Calculations on ordered Mg₀.₁₂₅Cd₀.₂₅Zn₀.₆₂₅O (P3m1) with DFT-PBEsol yield an elastic constant C33 of 208.8 GPa, an elastic constant C44 of 25.92 GPa, a Poisson's ratio (Hill average) of 0.382, a longitudinal speed of sound in a polycrystal of 5.452 km/s, a transverse speed of sound in a polycrystal of 2.385 km/s and an elastic Debye temperature of 343.1 K.

With DFT-PBEsol, we obtain for HfNbCN (I41md) an elastic constant C33 of 592.2 GPa, an elastic constant C44 of 150.1 GPa, a Poisson's ratio (Hill average) of 0.227, a longitudinal speed of sound in a polycrystal of 7.052 km/s, a transverse speed of sound in a polycrystal of 4.191 km/s and an elastic Debye temperature of 615.7 K.

With DFT-PBEsol, we obtain for ZrTi₂InB (P4/mmm) an elastic constant C33 of 303.4 GPa, an elastic constant C44 of 67.92 GPa, a Drude plasma energy (mean over directions) of 3.091 eV, a Drude plasma energy (in the basal plane) of 3.032 eV, a Drude plasma energy (along c) of 3.206 eV and a resistivity times mean free path, ρλ (mean over directions) of 15.01 10⁻¹⁶ Ω m².

Calculations on ZrMoGe₂Sb₂ (P4mm) with DFT-PBEsol yield an elastic constant C33 of 252.3 GPa, an elastic constant C44 of 86.16 GPa, a Drude plasma energy (mean over directions) of 2.171 eV, a Drude plasma energy (in the basal plane) of 2.036 eV, a resistivity times mean free path, ρλ (mean over directions) of 38.99 10⁻¹⁶ Ω m² and a resistivity times mean free path, ρλ (in the basal plane) of 40.83 10⁻¹⁶ Ω m².

Calculations on LaYCu₂O₄ (P3̄m1) with DFT-PBEsol yield an elastic constant C33 of 240.7 GPa, an elastic constant C44 of 11.23 GPa and a Poisson's ratio (Hill average) of 0.388.

Calculations on In2B2P3Sb (R3m) with DFT-PBEsol yield an elastic constant C33 of 210.6 GPa, an elastic constant C44 of 36.20 GPa, a Poisson's ratio (Hill average) of 0.278, a Vickers hardness (empirical estimate) of 6.501 GPa, a longitudinal speed of sound in a polycrystal of 5.355 km/s and a transverse speed of sound in a polycrystal of 2.968 km/s.

Calculations on CsCdYF6 (P312) with DFT-PBEsol (remark: doubtful: two programs disagree under PBEsol) yield an elastic constant C33 of 21.62 GPa.

With DFT-PBEsol, we obtain for TiNbCu2Si4 (P4mm) an elastic constant C33 of 250.6 GPa, an elastic constant C44 of 132.3 GPa, a Poisson's ratio (Hill average) of 0.217, a longitudinal speed of sound in a polycrystal of 7.335 km/s, a transverse speed of sound in a polycrystal of 4.407 km/s and an elastic Debye temperature of 608.5 K.

Calculations on SnPbSi (P3̄m1) with DFT-PBEsol yield an elastic constant C33 of 79.38 GPa, an elastic constant C44 of 16.14 GPa, a Poisson's ratio (Hill average) of 0.356, a longitudinal speed of sound in a polycrystal of 3.068 km/s, a transverse speed of sound in a polycrystal of 1.451 km/s and an elastic Debye temperature of 154.5 K.

Calculations on ordered Ba₂Sb₀.₅P₀.₅ (P4/mmm) with DFT-PBEsol yield an elastic constant C33 of 55.05 GPa, an elastic constant C44 of 6.83 GPa, a Drude plasma energy (mean over directions) of 2.285 eV, a Drude plasma energy (in the basal plane) of 2.269 eV, a Drude plasma energy (along c) of 2.316 eV and a resistivity times mean free path, ρλ (mean over directions) of 34.16 10⁻¹⁶ Ω m².

Calculations on RbCsZnO₂ (I4mm) with N12 yield an elastic constant C33 of 56.58 GPa, an elastic constant C44 of 7.89 GPa, a Poisson's ratio (Hill average) of 0.307, a longitudinal speed of sound in a polycrystal of 2.954 km/s, a transverse speed of sound in a polycrystal of 1.559 km/s and an elastic Debye temperature of 176.8 K.

In experiments on BaSi2 (Pnma), the longitudinal speed of sound is 4.1 km/s (measured sound velocity) and the Debye temperature is 260 K. With DFT-PBEsol, we obtain for EuGe2-type BaSi₂ an elastic constant C33 of 81.11 GPa, an elastic constant C44 of 54.65 GPa, a Poisson's ratio (Hill average) of 0.205, a longitudinal speed of sound in a polycrystal of 5.096 km/s, a transverse speed of sound in a polycrystal of 3.104 km/s and an elastic Debye temperature of 351.7 K.

With DFT-PBEsol, we obtain for Fe₄ZrSi₃ (P4/mmm) an elastic constant C33 of 376.5 GPa, an elastic constant C44 of 113.8 GPa, a Poisson's ratio (Hill average) of 0.280, a longitudinal speed of sound in a polycrystal of 7.426 km/s, a transverse speed of sound in a polycrystal of 4.105 km/s and an elastic Debye temperature of 604.4 K.

Calculations on Au₂Ag₂Al (I4/mmm) with DFT-PBEsol yield an elastic constant C33 of 138.5 GPa, an elastic constant C44 of 59.16 GPa, a Drude plasma energy (mean over directions) of 7.867 eV, a Drude plasma energy (in the basal plane) of 8.094 eV, a Drude plasma energy (along c) of 7.392 eV and a resistivity times mean free path, ρλ (mean over directions) of 9.938 10⁻¹⁶ Ω m².

Calculations on SrCu₂Se₂ (I4/mmm) with DFT-PBEsol yield an elastic constant C33 of 118.1 GPa, an elastic constant C44 of 14.67 GPa, a Poisson's ratio (Hill average) of 0.349, a longitudinal speed of sound in a polycrystal of 4.000 km/s, a transverse speed of sound in a polycrystal of 1.925 km/s and an elastic Debye temperature of 239.6 K.

With DFT-PBEsol, we obtain for ZrNbCGe (P3̄m1) an elastic constant C33 of 287.4 GPa, an elastic constant C44 of 144.6 GPa, a Poisson's ratio (Hill average) of 0.257, a longitudinal speed of sound in a polycrystal of 6.558 km/s, a transverse speed of sound in a polycrystal of 3.752 km/s and an elastic Debye temperature of 502.6 K.

With rVV10, we obtain for AlSnTe₃ (P3̄1m) an elastic constant C33 of 31.01 GPa, an elastic constant C44 of 1.29 GPa and a Poisson's ratio (Hill average) of 0.366.

With DFT-PBEsol, we obtain for Cu₂HfAs₂ (P3̄m1) an elastic constant C33 of 188.6 GPa, an elastic constant C44 of 29.78 GPa, a Poisson's ratio (Hill average) of 0.351, a longitudinal speed of sound in a polycrystal of 4.468 km/s, a transverse speed of sound in a polycrystal of 2.141 km/s and an elastic Debye temperature of 281.3 K.

With DFT-PBEsol, we obtain for BaCaPtGa (R3m) an elastic constant C33 of 17.55 GPa, an elastic constant C44 of 5.69 GPa, a Drude plasma energy (mean over directions) of 3.302 eV, a Drude plasma energy (in the basal plane) of 3.578 eV, a Drude plasma energy (along c) of 2.667 eV and a resistivity times mean free path, ρλ (mean over directions) of 18.73 10⁻¹⁶ Ω m².

Calculations on Ti₃MoSi₂ (P3̄m1) with DFT-PBEsol yield an elastic constant C33 of 349.5 GPa, an elastic constant C44 of 49.97 GPa, a Drude plasma energy (mean over directions) of 3.392 eV, a Drude plasma energy (in the basal plane) of 3.082 eV, a Drude plasma energy (along c) of 3.941 eV and a resistivity times mean free path, ρλ (mean over directions) of 12.83 10⁻¹⁶ Ω m².

Calculations on Sn3Ge2CPb2 (R3m) with DFT-PBEsol yield an elastic constant C33 of 86.72 GPa, an elastic constant C44 of 17.51 GPa, a highest zone-centre vibration of the computed cell of 591.4 cm⁻¹, a Poisson's ratio (Hill average) of 0.309, a longitudinal speed of sound in a polycrystal of 3.234 km/s and a transverse speed of sound in a polycrystal of 1.699 km/s.

Calculations on In₂BP₃ (I4̄m2) with DFT-PBEsol yield an elastic constant C33 of 155.3 GPa, an elastic constant C44 of 48.70 GPa, a Poisson's ratio (Hill average) of 0.297, a Vickers hardness (empirical estimate) of 6.088 GPa, a longitudinal speed of sound in a polycrystal of 5.505 km/s and a transverse speed of sound in a polycrystal of 2.957 km/s.

With DFT-PBEsol, we obtain for LaAuZnGa₂ (I4̄m2) an elastic constant C33 of 142.9 GPa, an elastic constant C44 of 41.78 GPa, a Poisson's ratio (Hill average) of 0.315, a longitudinal speed of sound in a polycrystal of 3.996 km/s, a transverse speed of sound in a polycrystal of 2.076 km/s and an elastic Debye temperature of 256.5 K.

With HSE12s, we obtain for CaSc2Rh3 (P4/mmm) an elastic constant C33 of 194.9 GPa, an elastic constant C44 of 45.48 GPa, a Poisson's ratio (Hill average) of 0.291, a longitudinal speed of sound in a polycrystal of 5.196 km/s, a transverse speed of sound in a polycrystal of 2.820 km/s and an elastic Debye temperature of 360.8 K.